PBEsol run on TiVO₄ (#47), (001) in-plane biaxial strain of -1.5%, no out-of-plane cell relaxation finished: density of states within about 0.4 eV of the Fermi level = 0.387 states/eV per atom, spin polarisation near the Fermi level = 82.20 %, largest spin moment on one atom = 0.973 μB
PBEsol run on ordered FeGe₀.₅Si₀.₅ (#187), biaxially strained by +1% in the (0001) plane finished: density of states within about 0.4 eV of the Fermi level = 0.819 states/eV per atom, spin polarisation near the Fermi level = -58.56 %, largest spin moment on one atom = 1.161 μB, energy relative to the unstrained cell = 3.501 meV/atom, mean in-plane stress, positive in tension = 4.066 GPa
rev-vdW-DF2 run on ordered Si₁.₅Ge₀.₅C (#156), under 2 GPa (remark: doubtful: the average over energy may be far from the value at the Fermi level itself, and can even change the other way) finished: density of states within about 0.4 eV of the Fermi level = 0.217 states/eV per atom
PBEsol run on RuPtCu₂Al₈ (#21) finished: density of states within about 0.4 eV of the Fermi level = 0.443 states/eV per atom
PBEsol run on Pb3ZrNb2O9 (P4mm) finished: density of states within about 0.4 eV of the Fermi level = 0.289 states/eV per atom
PBEsol run on W₂Al₅N₇ (#187) finished: density of states within about 0.4 eV of the Fermi level = 0.177 states/eV per atom
PBE run on HfPtSe₄ (#164), at the lattice parameters of TiPtSe₄ finished: density of states within about 0.4 eV of the Fermi level = 0.170 states/eV per atom
r2SCAN run on RuIr₂NbO₈ (#44), strained +1.5% in shear between [100] and [010] finished: density of states within about 0.4 eV of the Fermi level = 0.388 states/eV per atom
PBEsol run on NiS (#36), at the lattice parameters of MnS finished: density of states within about 0.4 eV of the Fermi level = 1.346 states/eV per atom
r2SCAN run on ZrCo₆Ge₆ (#191), strained +6.75% in shear between [0001] and [1-100] finished: density of states within about 0.4 eV of the Fermi level = 0.599 states/eV per atom, energy relative to the unstrained cell = 17.70 meV/atom, shear stress = 6.451 GPa
PBEsol run on YFe₃ (#166), biaxially strained by +2% in the (0001) plane finished: density of states within about 0.4 eV of the Fermi level = 1.040 states/eV per atom, spin polarisation near the Fermi level = -11.63 %, largest spin moment on one atom = 1.994 μB, energy relative to the unstrained cell = 7.664 meV/atom, mean in-plane stress, positive in tension = 4.105 GPa [lab value: unstrained YFe3 (R-3m): ordered moment 1.77 μB (polycrystal, for Fe, 2 K, mean over Fe sites)]
PBE+rVV10L run on HfZrTi₂Se₈ (#25), biaxially strained by +2% in the (001) plane (remark: doubtful: the average over energy may be far from the value at the Fermi level itself, and can even change the other way) finished: density of states within about 0.4 eV of the Fermi level = 0.328 states/eV per atom
PBE run on HfMo2IrO8 (C2/m) finished: density of states within about 0.4 eV of the Fermi level = 0.352 states/eV per atom, spin polarisation near the Fermi level = 66.28 %
LDA run on Hf₂ZrTaSe₈ (#10), +0.5% axial strain in the [010] direction (remark: doubtful) finished: density of states within about 0.4 eV of the Fermi level = 0.280 states/eV per atom
r2SCAN+D3(BJ) run on Sn₂S₂SeTe (#156), -1% axial strain in the [0001] direction finished: density of states within about 0.4 eV of the Fermi level = 0.217 states/eV per atom
PBEsol run on Ti₂NbMoS₈ (#12), biaxially strained by -1% in the (100) plane finished: density of states within about 0.4 eV of the Fermi level = 0.478 states/eV per atom, energy relative to the unstrained cell = 1.576 meV/atom, mean in-plane stress, positive in tension = -1.171 GPa
SCAN run on Ta4Co7Cu (C2/m) finished: density of states within about 0.4 eV of the Fermi level = 1.173 states/eV per atom
PBE+D4 run on AlB5P6 (P-62m) (remark: doubtful) finished: density of states within about 0.4 eV of the Fermi level = 0.062 states/eV per atom
PBE run on W₂SeO₉ (#65), at the lattice parameters of W₂MoO₉ (remark: doubtful) finished: density of states within about 0.4 eV of the Fermi level = 0.312 states/eV per atom
PBEsol run on ordered W₀.₇₅Mo₀.₂₅Si₂ (#12), (001) in-plane biaxial strain of +3%, no out-of-plane cell relaxation finished: density of states within about 0.4 eV of the Fermi level = 0.146 states/eV per atom, energy relative to the unstrained cell = 39.52 meV/atom, mean in-plane stress, positive in tension = 14.80 GPa
r2SCAN run on TaSn4S10 (P-3m1), +0.8% uniaxial strain along [1-100] finished: density of states within about 0.4 eV of the Fermi level = 0.163 states/eV per atom
LDA run on Mo₃ReSe₈ (#25) finished: density of states within about 0.4 eV of the Fermi level = 0.230 states/eV per atom
PBE+D3(BJ) run on VMoSe₄ (#11), at the lattice parameters of WMoSe₄ finished: density of states within about 0.4 eV of the Fermi level = 0.454 states/eV per atom, spin polarisation near the Fermi level = 11.16 %, largest spin moment on one atom = 0.781 μB
PBE run on Ti₄CoNi₃Si₄ (#6), (001) in-plane biaxial strain of +2%, no out-of-plane cell relaxation finished: density of states within about 0.4 eV of the Fermi level = 0.685 states/eV per atom, energy relative to the unstrained cell = 11.79 meV/atom, mean in-plane stress, positive in tension = 7.113 GPa